DFT results

Calculations on Y2Pt4ZnGa3 (P-4m2) with r²SCAN yield a computed band gap of 0.00 eV.
With PBEsol, we obtain for Hf3Zr2VN6 (P3m1) a formation energy of -1.67 eV per atom.
With LDA, we obtain for C$_{2}$H$_{9}$N$_{4}$Te$_{4}$P (Cc, #9) (at a pressure of 2.5 GPa) a computed band gap of 1.02 eV.
With HSE06+D3(BJ), we obtain for Se (R$\bar{3}$m, #166) a volume of 24.1 Å³ per atom. Experiment gives Se (P21/c) a volume of 29.81 Å³/atom (299 K, diffraction).